First-principles data

Calculations on B19 TiPt in Pmma (+2% biaxial strain in the (001) plane) with EAM (force field) (remark: without LO-TO splitting) yield a highest zone-center phonon of 246 cm-1.

With SevenNet-0 (machine-learned potential), we obtain for Al<sub>4</sub>BAs<sub>4</sub>Sb in No. 160 a shear modulus (Hill average) of 27.86 GPa, a Young's modulus (Hill average) of 73.30 GPa, an elastic constant C11 of 103.4 GPa, an elastic constant C12 of 46.82 GPa, an elastic constant C13 of 41.44 GPa and an elastic constant C33 of 131.2 GPa.

Calculations on In<sub>2</sub>Al<sub>4</sub>N<sub>5</sub>P in No. 156 with DFT-HSE06 yield a bulk modulus of 153 GPa.

With SevenNet-0 (machine-learned potential), we obtain for Ti2CuB2 in #127 (remark: without LO-TO splitting) a highest zone-center phonon of 957 cm-1.

Calculations on HfSn2SiO8 in Cmm2 with DFT-PBEsol yield a static dielectric constant of 15.0.

With DFT-PBEsol, we obtain for SrSnSe<sub>2</sub> in No. 166 a hole mass (harmonic mean over directions) of 0.300 m_e, a shear modulus (Hill average) of 27.57 GPa, a Young's modulus (Hill average) of 69.85 GPa, an elastic constant C11 of 82.56 GPa and an elastic constant C12 of 25.26 GPa.

With DFT-PBEsol, we obtain for Sr<sub>2</sub>La<sub>2</sub>O<sub>2</sub>S<sub>3</sub> in No. 12 a lowest optical phonon at the zone centre (negative if imaginary) of 77.32 cm⁻¹, a mean electronic relative permittivity of 4.812 and a long-wavelength refractive index (mean over directions) of 2.194.

Calculations on LaIr in No. 12 with DFT-PBEsol yield a density of states within about 0.4 eV of the Fermi level of 0.980 states/eV per atom.

With WC, we obtain for BAl<sub>4</sub>N<sub>2</sub>As<sub>3</sub> in No. 119 a density of states within about 0.2 eV of the Fermi level of 0.171 states/eV per atom.

With DFT-r2SCAN, we obtain for Hf4AuSnN2 in P-6m2 a resistivity at 300 K of 47.2 μΩ cm.

With DFT-r2SCAN, we obtain for Tl<sub>2</sub>PdCl<sub>3</sub>Br in No. 38 (uniaxially strained by -0.8% along [001]) a volume of 31.7 Å³/atom.

Calculations on Ti<sub>2</sub>TaMo<sub>3</sub> in No. 99 with HSEsol yield a volume of 15.7 Å³/atom.

Calculations on SrCu<sub>2</sub>SiS<sub>4</sub> in No. 121 (under biaxial strain of +1.2% in the (001) plane) with HISS yield a theoretical band gap of 2.94 eV. When unstrained SrCu2SiS4 (trigonal) is measured, the band gap is 3.4 eV.

Calculations on NbMo<sub>2</sub>Pt in No. 123 with DFT-PBEsol yield a lowest optical phonon at the zone centre (negative if imaginary) of 137.5 cm⁻¹.

Calculations on Ti2GaN in R-3m with DFT-PBEsol yield a bulk modulus of 168 GPa. As measured, Ti2GaN (MAX 211) has a bulk modulus of 189 GPa (anvil cell compression).

With DFT-r2SCAN, we obtain for BaBeGeO4 in Cm a volume of 14.5 Å³/atom.

With DFT-HSE06, we obtain for Heusler NbCo<sub>2</sub>Al a density of states within about 0.2 eV of the Fermi level of 0.244 states/eV per atom, a spin polarisation near the Fermi level of 4.21 % and a largest spin moment on one atom of 1.439 μB. Measurements on it find an ordered moment of 0.67 μB (for Co).

With DFT-PBEsol, we obtain for YLuAgO<sub>2</sub> in No. 107 a lowest optical phonon at the zone centre (negative if imaginary) of 69.44 cm⁻¹.

Calculations on Ti<sub>2</sub>Ta<sub>2</sub>N<sub>3</sub> in No. 139 with DFT-r2SCAN yield a density of states within about 0.2 eV of the Fermi level of 0.475 states/eV per atom.

With mBEEF, we obtain for Ba<sub>2</sub>HfTiRh<sub>2</sub>P<sub>4</sub> in No. 21 a formation energy of -1.16 eV/atom.

Calculations on CsAcF<sub>4</sub> in No. 123 with DFT-r2SCAN (remark: doubtful) yield a hole mass (harmonic mean over directions) of 3.194 m_e.

Calculations on Ti5Al in Cmmm with WC yield a density of states within about 0.4 eV of the Fermi level of 1.312 states/eV per atom.

Calculations on BaCuAs<sub>2</sub> in No. 166 with DFT-r2SCAN yield a density of 6.125 g/cm³, a mean distance to the nearest neighbour of 2.797 Å, a lattice constant a of 4.378 Å, a lattice constant c of 17.19 Å and a mean distance from the Cu site to its 6 nearest neighbours of 2.608 Å.

Calculations on HfAl<sub>2</sub>Si in No. 63 with PET-MAD-S 1.6 (machine-learned potential) yield a volume of 16.4 Å³/atom.